1. SrSi2 in P4132, -3% biaxial strain in the (111) plane: r²SCAN volume 22.3 Å³ per atom [measured: unstrained SrSi2 (P4332): volume 23.26 Å³/atom (diffraction)]
2. MgScPtSi in P63mc, -4.5% uniaxial strain along [1-100]: PET-MAD-S 1.6 (machine-learned potential) volume 17.2 Å³ per atom
3. LaYH6O6 in P-6: r²SCAN volume 9.3 Å³ per atom
4. Sn5ZnO6 in P-3m1: SevenNet-0 (machine-learned potential) volume 15.4 Å³ per atom